Simulation summary

Calculations on Ag3Cu3In2 (Pmm2) (+2% uniaxial strain along [100]) with TPSS yield an average DOS within approximately ±0.2 eV of the Fermi level of 0.285 states/eV per atom. With DFT (PBE), we obtain for SmLa (R-3m, rhombohedral) (+0.75% uniaxial strain along [1-100]) a ⟨ε_⊥⟩ of -0.111 %. With SevenNet-0 (machine-learned potential), we obtain for RbKAl2Br8 (Cmmm, orthorhombic) a formation enthalpy of -1.4 eV/atom. Calculations on HfSn3O6 (P4/mmm, tetragonal) (at 2 GPa) with optB88-vdW yield a volume of 14 Å³ per atom. Calculations on MoSTe (P-3m1, trigonal) (+1.6% biaxial strain in the (0001) plane, other dimensions held) with PBE+D3(BJ) yield an average distance from each atom to its closest neighbor of 2.528 angstrom, a shortest center-to-vertex distance in the Mo coordination polyhedron of 2.434 angstrom and a maximum distance from Mo to its first-shell neighbors of 2.715 angstrom. With DFT (PBEsol), we obtain for Ni2OS (R-3m, rhombohedral) a largest single-site spin moment (m_max) of 0.682 Bohr magnetons. Calculations on La3YO6 (R-3, rhombohedral) (-3% biaxial strain in the (0001) plane, other dimensions held) with HSE06@PBE yield a calculated E_gap of 5.7 eV. With PET-OMat-S (machine-learned potential), we obtain for MgAl3B8 (Fmmm, orthorhombic) a formation enthalpy of -0.1 eV/atom. With DFT (PBEsol), we obtain for YSc2In2N5 (R-3m, rhombohedral) (+2% uniaxial strain along [1-100]) (remark: doubtful) an electron effective mass m* of 0.56 m0. Calculations on ScPb2NbO6 (Pmm2, orthorhombic) with SevenNet-0 (machine-learned potential) yield a formation enthalpy of -2.3 eV/atom. With DFT (PBEsol), we obtain for CuPTe2 (R-3m) a lowest zone-centre optic mode frequency (negative when imaginary) of 99.51 1/cm. With PBE+D3(BJ), we obtain for VPt2Se6 (C2/m, monoclinic) an average DOS within approximately ±0.2 eV of the Fermi level of 0.464 states/eV per atom, a spin polarisation near the Fermi level of 65.82 % and a largest single-site spin moment (m_max) of 1.416 Bohr magnetons. With PET-OMat-S (machine-learned potential), we obtain for Ni3Cu3Sn2 (Pm, monoclinic) (+3% biaxial strain in the (001) plane) an elastic strain energy of 15.68 meV/atom and a mean in-plane normal stress in the tension-positive convention of 5.942 GPa. Calculations on ordered Sn0.5Ge0.5O2 (P-421m, tetragonal) (+1.5% shear strain between [001] and [110]) with HSE06@PBE yield a calculated E_gap of 2.8 eV. Calculations on CsCrSiO4 (Pnma) with PBE+U yield a net magnetization of 0.4 μB per atom. With DFT (PBE), we obtain for Ta2O5 (Pmmn, orthorhombic) (+1% biaxial strain in the (100) plane) an electron effective mass m* of 0.49 m0. Experiment gives unstrained CsBr (Pm-3m) a highest zone-centre phonon of 76.39 cm⁻¹ (measured phonon dispersion). Calculations on CsBr (Pm-3m, cubic) (on the lattice of CsCl) with DFT (PBEsol) (remark: without LO-TO splitting) yield a highest optical phonon frequency at Γ of 97 1/cm. With DFT (PBEsol), we obtain for PdAu4 (C2/m, monoclinic) (-3% biaxial strain in the (010) plane) a volume of 16 Å³ per atom. With DFT (PBE), we obtain for NiPt3GeSi3 (Pm) (-3.6% biaxial strain in the (010) plane, other dimensions held) an average distance from each atom to its closest neighbor of 2.378 angstrom, a shortest center-to-vertex distance in the Ni coordination polyhedron of 2.327 angstrom and a maximum distance from Ni to its first-shell neighbors of 2.864 angstrom. With DFT (PBE), we obtain for NiHgF3 (Pm-3m, cubic) (no spin) (remark: doubtful: it includes the strain energy of another functional's geometry) a total energy minus that of the run with ferromagnetic starting moments of 481.8 meV per Ni atom. With vdW-DF-cx, we obtain for zinc-blende GaN (F-43m) (remark: doubtful: it includes the strain energy of another functional's geometry) a total-energy difference E − E_P63mc of -251.9 meV/atom. With GW (G₀W₀@PBEsol), we obtain for ordered Hf0.25Ti0.75O2 (P2, monoclinic) a calculated E_gap of 4.5 eV. Calculations on Ba2ZrTiO6 (Fm-3m) with WC yield an electron effective mass m* of 0.58 m0. Calculations on NaLiAs2Se4 (Cm) (+2% uniaxial strain along [010], other dimensions held) with mBJ yield a direction-averaged hole mass m_h (harmonic mean) of 0.656 m0.